We ran r2SCAN on Cs₂AgHgF₆ (I4/mmm) and found that its volume is 19 Å3/atom.
When Li₃Sn (P6₃/mmc) is calculated with PBE, the ΔHf is -0.3 eV atom⁻¹.
We ran r2SCAN on RbPd₂Ge₂ (I4/mmm) and found that its magnetic moment per atom is 0.0 μ_B/atom.
We ran r2SCAN on HfMnSi2 (Pbam) and found that its largest site-resolved magnetic moment is 2.10 Bohr magnetons, its net magnetization is 0.00 T, its absolute value of the spin polarization at EF is 0.0 % and its E(lowest non-FM order) − E(FM) is -39 meV per magnetic atom.
Experimentally, Pr2SnS5 (Pbam) has a volume of 21.63 Å³/atom (293 K, diffraction). When Pr₂SnS₅ (Pbam) is calculated with r2SCAN, the volume is 22 Å3/atom.
When SeOBr₂ (P2₁/c) is calculated with r2SCAN+D4, the magnetic moment per atom is 0.0 μ_B/atom.
When LaMn₂B₆ (Immm) is calculated with r2SCAN, the volume is 10 Å3/atom.
Measurements on Pb4O(BO3)(PO4) (P21/c) find a volume of 15.17 Å³/atom (296 K, diffraction). We ran r2SCAN+rVV10 on Pb4O(BO3)(PO4) (P21/c) and found that its volume is 15 Å3/atom.